We ran HISS on V_Na^0 (site 1 of 2) in Na2TlSbI6 in R3 (30-atom host supercell) (remark: doubtful) and found that its net spin moment of the cell is 0.500 μB and its largest spin moment on one atom is 0.115 μB.
When As_N in Ba3NF3 in P2_1/m (1 of 4 replaced) is calculated with DFT (PBEsol), the substitution energy is -0.19 eV.
When Sr8AuN4 in R-3m is calculated with BEEF-vdW, the density of states within about 0.4 eV of the Fermi level is 0.265 states/eV per atom.
We ran rev-vdW-DF2 on V_W^0 (site 2 of 4) in W4STe7 in Cm (relative to the pure elements, supercell of 24 atoms) (remark: doubtful: it includes the strain energy of another functional's geometry) and found that its defect formation energy is 2.22 eV.
When Al5PSb2As2 in Cm is calculated with PET-MAD-S 1.6 (machine-learned potential), the volume is 24.9 Å³/atom.
We ran r2SCAN meta-GGA on Cl_i^0 in KNiIrCl6 in P312 (27-atom host supercell) and found that its largest shift of a host atom is 0.267 Å.
When Co substituting for Mg in Mg2PN3 in Cmc21 (1 in 12) is calculated with PBEsol+DMFT, the largest lasting moment of a d shell in the paramagnet is 2.815 μB and the largest instantaneous moment of a d shell is 2.852 μB.
When Ir_Ta in rhombohedral Ba2BiTaO6 (1 of 4 replaced) is calculated with MN15 (remark: doubtful), the calculated widest gap near the Fermi level is 2.908 eV. Experimentally, Ba2BiTaO6 (R-3) has a band gap of 3.2 eV (film, 40 nm, optical absorption).
When CaAg2Ga2 in P4/nmm is calculated with HSE06 hybrid DFT, the density of states within about 0.4 eV of the Fermi level is 0.369 states/eV per atom.
When a (010) film of RuCuO4 (about 9 Å thick ({100} on the underlying tetragonal axes), with N for the outermost O) is calculated with r2SCAN meta-GGA, the density of states within about 0.2 eV of the Fermi level is 0.322 states/eV per atom.
We ran r2SCAN+D3(BJ) on Zr4S2Se5Te in P3m1 and found that its density of states within about 0.4 eV of the Fermi level is 0.167 states/eV per atom.
When Ti_Zr in Zr2PdSb3 in P-4m2 (Ti doping level: 25%) is calculated with r2SCAN meta-GGA, the density of states within about 0.4 eV of the Fermi level is 0.529 states/eV per atom.
When 3R-AgNiO2 is calculated with r2SCAN meta-GGA, the volume is 11.3 Å³/atom. As measured, it has a volume of 11.45 Å³/atom (diffraction).
We ran r2SCAN meta-GGA on Sr2Ni3 in Immm and found that its lattice constant a is 4.202 Å, its lattice constant b is 5.209 Å, its lattice constant c is 9.280 Å, its density is 5.744 g/cm³, its mean distance to the nearest neighbour is 2.664 Å and its shortest distance between two atoms is 2.367 Å.
We ran HSE06 hybrid DFT on MoInF6 in R-3 and found that its lattice constant a is 5.520 Å and its lattice constant c is 14.31 Å.
We ran PBEsol+DMFT on MnCo5Ga6 in Immm and found that its largest lasting moment of a d shell in the paramagnet is 2.511 μB and its largest instantaneous moment of a d shell is 2.918 μB.